DFT results

PBE+U run on RbAgCrO3 in Pnma finished: highest spin moment of any atom = 2.120 μB
LDA run on Cd2SeTe in P-4m2 finished: calculated smallest direct gap = 0.344 eV
PBE run on CdSnO3 in R32 (remark: without LO-TO splitting) finished: highest-frequency Γ mode without LO–TO splitting = 601 1/cm
PBEsol run on BiCu3S3 in R-3 finished: cell volume per atom = 18.0 Å^3/atom [measured: BiCu3S3 (P212121): volume = 19.26 Å³/atom (diffraction)]
PBEsol+D3(BJ) run on rock-salt SrS, +2% [001] uniaxial strain finished: harmonic average of the effective mass of holes over crystal directions = 0.492 m_0, strain-induced change in total energy = 4.063 meV per atom, uniaxial tensile stress (negative in compression) = 2.434 GPa
MACE-MPA-0 (machine-learned potential) run on NiCu2 in Fm-3m finished: K_0 = 98 GPa
RPBE run on MgSr2TeO6 in Fm-3m, at the lattice parameters of MgBa2TeO6 finished: electron effective mass = 0.35 m_0
PBEsol run on L12 FeNi3 in Pm-3m finished: heat of formation = -0.08 eV/atom